Experimentally, unstrained Cr5B3 (I4/mcm) has a volume of 9.91 Å³/atom (diffraction). DFT-PBE gives Cr₅B₃ (I4/mcm, no. 140) (ε_[001] = -1.2%, uniaxial) a volume of 9.1 Å³/atom.

DFT-PBEsol predicts that In₆P₃As₂Sb (P3m1, no. 156) has a volume of 27.8 Å³/atom.

Stillinger-Weber (force field) gives Cd₂ZnTe₃ (P3m1, no. 156) a volume of 31.9 Å³/atom.

DFT-PBEsol predicts that Ti₄AlSiC₂ (Pm, no. 6) has a volume of 13.1 Å³/atom.